Calculations on orthorhombic TaMo₆ (space group Fmmm) with WC yield a D(E) averaged from about 0.2 eV below to about 0.2 eV above E_F of 0.525 states/eV per atom.
Calculations on W6CoPtNi4 (space group Amm2) (-4.5% biaxial strain in the (100) plane) with r2SCAN yield an average volume per atom of 12.7 Å3/atom.
With PBEsol, we obtain for rhombohedral Pd₃In₄ (space group R3̄m) a D(E) averaged from about 0.2 eV below to about 0.2 eV above E_F of 0.417 states/eV per atom.
Calculations on orthorhombic MgCu₃ (space group Pmmn) with r2SCAN yield a formation enthalpy of -0.04 eV atom⁻¹.
Calculations on trigonal InBSb₂ (space group P3m1) with HSE12s yield a theoretical band-gap energy of 0.00 eV.
With r2SCAN, we obtain for ZrTa3C4 (space group C2/m) (-0.8% uniaxial strain along [100]) a D(E) averaged from about 0.2 eV below to about 0.2 eV above E_F of 0.284 states/eV per atom, an energy relative to the unstrained structure of 1.139 meV atom⁻¹ and a uniaxial normal stress (compression negative) of -3.774 GPa.
Calculations on nickel(II) orthosilicate spinel with rigid-ion Morse (force field) yield an average volume per atom of 9.5 Å3/atom. Measurements on it find a volume of 9.30 Å³/atom (293 K, diffraction).
With PBEsol, we obtain for triclinic CdCuGe₂P₃As (space group P1) a reflectance R at λ = 589 nm of 36.74 %, an index of refraction n for 589 nm light of 3.478, a 589 nm extinction coefficient of 1.393, an index of refraction n for 193 nm light of 1.420 and a 193 nm extinction coefficient of 2.429.
With r2SCAN, we obtain for monoclinic Pb₃ZrTi₂O₉ (space group Pm) (remark: doubtful) a hole conductivity effective mass (directional harmonic mean) of 0.557 m₀.
With PET-OMat-S (machine-learned potential), we obtain for SrPdAl3 (space group I4mm) an elastic stiffness constant C44 of 36.92 GPa, a Hill-averaged Poisson ratio of 0.301, a polycrystalline longitudinal elastic wave velocity v_l of 5.008 km/s, a transverse acoustic velocity v_T in polycrystalline form of 2.670 km/s and a Debye temperature from elastic wave velocities of 320.9 K.
Calculations on tetragonal V₂MoGe₂ (space group P4/mbm) ((110) biaxial strain, ε = +1%) with r2SCAN+SOC yield a D(E) averaged from about 0.2 eV below to about 0.2 eV above E_F of 0.809 states/eV per atom.
With HSE06, we obtain for Mo2Co5Ni (space group Amm2) (remark: doubtful: it includes the strain energy of another functional's geometry) a formation enthalpy of 0.28 eV atom⁻¹.
Calculations on tetragonal CsK₂MnO₄ (space group I4̄2m) with PBEsol (remark: doubtful) yield a hole conductivity effective mass (directional harmonic mean) of 6.117 m₀.
Calculations on orthorhombic MgFeO₂ (space group Pmmm) with SevenNet-l3i5 (machine-learned potential) (remark: doubtful) yield a highest Gamma-point phonon wavenumber of the calculated cell of 492.4 cm^-1.
With r2SCAN, we obtain for tetragonal BaTiPb₂O₆ (space group P4mm) an average volume per atom of 14.7 Å3/atom.
With HSEsol, we obtain for cubic TiPt₂Al (space group Fm3̄m) a D(E) averaged from about 0.2 eV below to about 0.2 eV above E_F of 0.591 states/eV per atom and an average Fermi velocity of 5.294 10⁵ m/s.
Calculations on trigonal Hf₂Zr₃N₄ (space group P3̄m1) (3 GPa) with TM yield a D(E) averaged from about 0.2 eV below to about 0.2 eV above E_F of 0.433 states/eV per atom.
Calculations on monoclinic Cd₂Mg₈Se₃STe₆ (space group Pm) with HSE06 yield a theoretical smallest direct gap of 1.951 eV.
Calculations on monoclinic In₄Sb₃PS₄ (space group Cm) (with the lattice vectors of In₄As₃PS₄) with HSE06 yield a theoretical band-gap energy of 0.00 eV.
With HISS, we obtain for tetragonal Pd₆SbTe₂ (space group I4mm) ((001) biaxial strain, ε = +1%) a theoretical band-gap energy of 0.00 eV.
Calculations on monoclinic Bi₃As₅Te₆ (space group Pm) (+2% equibiaxial strain in (001), other strain components zero) with MACE-MPA-0+D3(BJ) (machine-learned potential) yield an energy relative to the unstrained structure of 7.118 meV atom⁻¹ and a ⟨σ_∥⟩ (tension positive) of 1.908 GPa.
Calculations on Pt6GaGe (space group I-42m) (+1.6% biaxial strain in the (001) plane, other dimensions held) with HSE06 yield a D(E) averaged from about 0.2 eV below to about 0.2 eV above E_F of 0.419 states/eV per atom, an energy relative to the unstrained structure of 10.85 meV atom⁻¹ and a ⟨σ_∥⟩ (tension positive) of 6.980 GPa.
Calculations on orthorhombic TaIn₂O₄ (space group Imma) with PBEsol yield a formation enthalpy of -1.81 eV atom⁻¹.
With r2SCAN, we obtain for monoclinic Nb₂Ti₃Si₄ (space group P2₁/c) a Nb-site bond length averaged over the 7 nearest neighbours of 2.749 Å.
Calculations on cubic VGa₁₂ (space group Im3̄) with PBEsol yield a theoretical density of 6.880 g/cm^3, a ⟨d_NN⟩ of 2.720 Å, an a-axis lattice constant of 7.539 Å and a Ga-site bond length averaged over the 11 nearest neighbours of 2.815 Å.
With MS0, we obtain for UMn2Sn2 (space group I4/mmm) (remark: not the ground state; doubtful: it includes the strain energy of another functional's geometry) a formation enthalpy of 0.24 eV atom⁻¹.
Calculations on hexagonal Co₃Pd (space group P6̄m2) (with the lattice vectors of Co₃Ni) with mBEEF yield a D(E) averaged from about 0.2 eV below to about 0.2 eV above E_F of 0.684 states/eV per atom, an average Fermi velocity of 4.092 10⁵ m/s, a spin polarization near the Fermi level of -59.57 % and a maximum site-projected spin moment of 1.797 μ_B.
With LDA, we obtain for CsCl-type lithium chloride a one-third of the trace of the high-frequency dielectric tensor of 3.306, a n_avg (long-wavelength limit, mean over directions) of 1.818 and a birefringence n_∥ − n_⊥ relative to the optic axis of 0.000. In experiments on LiCl (NaCl structure, Fm-3m), the electronic permittivity is 2.75 (290 K). In experiments on LiCl (NaCl type, Fm-3m), the refractive index is 1.662 (at 589 nm, 291 K).
Calculations on monoclinic Zr₄N₅ (space group C2/m) with MACE-MPA-0 (machine-learned potential) (remark: without LO-TO splitting) yield a highest phonon wavenumber at q = 0 (without LO–TO splitting) of 654 cm^-1.
With PET-OMat-S (machine-learned potential), we obtain for trigonal Cd₃BeSeTe₃ (space group P3m1) a formation enthalpy of -0.42 eV atom⁻¹.
Calculations on Cd3Al2Se6 (space group R3) with MACE-MPA-0 (machine-learned potential) (remark: without LO-TO splitting) yield a highest phonon wavenumber at q = 0 (without LO–TO splitting) of 339 cm^-1.
With HSE06, we obtain for monoclinic CsRbOsO₄ (space group C2) a formation enthalpy of -1.28 eV atom⁻¹.